PBE0 run on indium nitride, -2.4% uniaxial deformation along [11-20], cell otherwise fixed finished: calculated electronic band gap = 1.39 eV; vs lab value: unstrained InN (P63mc): band gap = 0.7 eV (300 K, direct)
HSE06 run on GaIn3Se6 (R3) finished: calculated electronic band gap = 0.00 eV
GFN1-xTB (tight binding) run on titanium dioxide-II (Pbcn), strained +5.4% in shear between [001] and [100] finished: calculated electronic band gap = 2.00 eV; vs lab value: TiO2 (Pbcn): band gap = 3.18 eV (powder, nanostructure, valence-loss EELS and UV-VIS diffuse reflectance)
HSE06 run on Ag2InGaSeTe3 (P1), at 6 GPa (remark: doubtful: this method may have relaxed the cell to another structure than the given one) finished: calculated electronic band gap = 1.41 eV